optB88-vdW run on Ga3AlN4 (P-43m), +1% uniaxial strain along [111] finished: calculated smallest direct gap = 2.318 eV; vs measured: Ga3AlN4 (alloy, P63mc): band gap 3.95 eV (film, 106 nm, 300 K, spectroscopic ellipsometry)
PBE0 run on Hf2ZrSe6 (P-3m1) finished: calculated smallest direct gap = 2.419 eV
DFT (r2SCAN) run on In4Ga2P3As3 (Cm), -1.5% uniaxial strain parallel to [001] finished: calculated smallest direct gap = 0.732 eV
DFT (PBEsol) run on Sc2LuAlO6 (P-6m2), at a pressure of 1.5 GPa finished: calculated smallest direct gap = 3.569 eV
HSE06@PBE run on Cs2Pb2Cl3Br3 (Pmmm) finished: calculated smallest direct gap = 2.081 eV; vs measured: CsPbBr1.5Cl1.5 (alloy, Pnma): band gap 2.72 eV
DFT (r2SCAN) run on SnO2 (C2/c) finished: calculated smallest direct gap = 1.807 eV; vs measured: SnO2 (P42/mnm): band gap 3.5 eV (approximate)
PBE+D3(BJ) run on K2Si2O5 (I4_1/a) finished: calculated smallest direct gap = 4.538 eV
HSE06@PBE run on Ba4MgZnAs4 (I222), -2.25% biaxial strain in the (001) plane, other dimensions held (remark: doubtful: the step to a band edge, which was taken from another method's bands, may not hold here) finished: calculated smallest direct gap = 1.314 eV